Calculated properties

GaPd2Ba in No. 194, (10-10) facet, 11.4-Å-thick slab by HISS => vacuum work function 3.0 eV
FeMnYGe2 in No. 119, (1 0 0) facet, 7.8-Å-thick slab by r2SCAN+rVV10 => vacuum work function 4.2 eV
Ti3Nb2C4 in C2/m, (001) surface, 6.5 Å film by r²SCAN => surface energy 2.5 J m⁻²
CuAg2SbTe4 in No. 121, Mg at the Cu position (Mg_Cu), 1 in every 5 substituted by r2SCAN+rVV10 => electronic density of states near the Fermi level (within about 0.4 eV) 0.380 states/eV per atom
Pd3Te4 in No. 12 by r²SCAN => mean bond length at the Te site for 4-fold coordination 2.766 Å
Sn2Ge2STe3 in Pm, neutral Sn vacancy (2-fold site), 32-atom cell by r²SCAN => computed energy gap between occupied and unoccupied states 0.000 eV
TaWS2Te2 in P-6m2, Nb substituting for Ta, 11.1% Nb by PBEsol+DMFT => max. long-lived d moment (PM state) 0.197 μ_B, maximum short-time (τ = 0) d-shell moment 1.702 μ_B
KHS in No. 26 by GGA-PBEsol (remark: doubtful) => cell parameter along the b axis 4.669 Å, cell length c 9.330 Å
Cu9Ag in No. 65, (1 0 0) facet, 7.3-Å-thick slab by HSE => computed VBM–CBM gap 0.0 eV
Ga6Fe6Y in No. 71, neutral Fe vacancy (V_Fe) (site 2 of 2), 26-atom host supercell by r²SCAN => electronic density of states near the Fermi level (within about 0.4 eV) 0.563 states/eV per atom, DOS spin polarization near EF -18.43 %, net spin magnetization integrated over the cell 25.3 μ_B, largest single-site spin moment (m_max) 2.720 μ_B
PtSn2S5Se, neutral Sn vacancy (V_Sn) (next to 5 S and 1 Se) in a sheet, 27-atom supercell, referenced to the pure elements by DFT-LDA (remark: doubtful: it includes the strain energy of another functional's geometry) => ΔEf 3.9 eV
pyrite-type PdN2 by r²SCAN => computed energy gap between occupied and unoccupied states 0.057 eV
thortveitite-type Y2Si2O7 by BEEF-vdW => V/N 13 Å^3/atom; vs measured: volume = 12.91 Å³/atom (100 K, diffraction)
Al3Cu2PtZr3 in No. 189, (10-10) facet, 22.7-Å-thick slab by r²SCAN => vacuum work function 3.3 eV
AuScSi in No. 187 by r²SCAN => cell parameter a 4.223 Å, cell length c 6.879 Å; vs measured: a = 4.212 Å (single crystal, single-crystal diffractometry)
Cu3Y2Si in No. 69, neutral Y vacancy (V_Y) (next to 8 Cu and 4 Si), 36-atom supercell, referenced to the pure elements by HSE (remark: doubtful: it includes the strain energy of another functional's geometry) => ΔEf 3.7 eV
Al2GaBAs4 in No. 25, Si at the Ga position (Si_Ga), 1 in every 4 substituted by OFR2 (remark: doubtful: it includes the strain energy of another functional's geometry) => substitution energy E_sub 1.5 eV
CuTeSeCl in No. 14, atomically thin sheet, 2L by rVV10 => cleavage energy 0.4 J m⁻²
SnMg3Se4 in No. 121 by GGA-PBEsol => stiffness matrix element C11 52.16 GPa, stiffness matrix element C12 40.27 GPa, stiffness matrix element C13 39.78 GPa, stiffness matrix element C33 48.85 GPa, stiffness matrix element C44 -4.67 GPa
Sn3Ge2Si in No. 8, (0 1 0) facet, H-terminated 8.6 Å slab by HSE => computed VBM–CBM gap 1.7 eV
Ga3PtSr in No. 107, Zn at the Pt position (Zn_Pt), 1 in every 5 substituted by rev-vdW-DF2 (remark: doubtful: it includes the strain energy of another functional's geometry) => substitution energy E_sub 1.3 eV
SnZnCu2S4 in No. 112 by DD-RSH-CAM => computed largest eigenvalue gap in the neighborhood of the Fermi level 1.631 eV, computed energy gap between occupied and unoccupied states 1.631 eV
RhIr3 in No. 221, (1 1 1) facet, 13.2-Å-thick slab by DFT-LDA (remark: doubtful: it includes the strain energy of another functional's geometry) => surface energy 3.1 J m⁻²
W4V3Hf2 in No. 71 by PET-MAD-S 1.6 (machine-learned potential) => B0 170 GPa
Cu2Ni3Ge2 in R-3m, (0001) surface, 12.3 Å film by DFT-LDA => electronic density of states near the Fermi level (within about 0.2 eV) 0.432 states/eV per atom
MgCd2Zn3Se6 in Cm by DFT-LDA (remark: doubtful: it includes the strain energy of another functional's geometry) => E_f -0.7 eV/atom
PdLa2BaO5 in No. 127, Fe at the Pd position (Fe_Pd), 1 in every 4 substituted by PBEsol+SOC => net spin magnetization integrated over the cell 2.005 μ_B, largest single-site spin moment (m_max) 1.917 μ_B, maximum on-site orbital magnetic moment (absolute value) 0.219 μ_B
SiSbTe3 in No. 148, atomically thin sheet, 2L by rVV10 => ionization potential (IP) 5.0 eV
Au3Pt2Ba in No. 191 by r²SCAN => cell parameter a 5.739 Å, cell length c 4.425 Å
Zn5Cd2S6Se in No. 160, neutral Cd-on-Zn antisite defect (Cd_Zn) (site 1 of 5), 42-atom host supercell by HSE => computed largest eigenvalue gap in the neighborhood of the Fermi level 1.800 eV, computed energy gap between occupied and unoccupied states 1.800 eV
ordered AgInS0.5Te1.5 in No. 5 by r²SCAN => cell parameter a 13.84 Å, cell parameter along the b axis 6.403 Å, cell length c 6.323 Å
Hf5SSe9 in P3m1, neutral Se vacancy (site 3 of 9), 45-atom cell, from the pure elements by r2SCAN+D3(BJ) => ΔEf 4.1 eV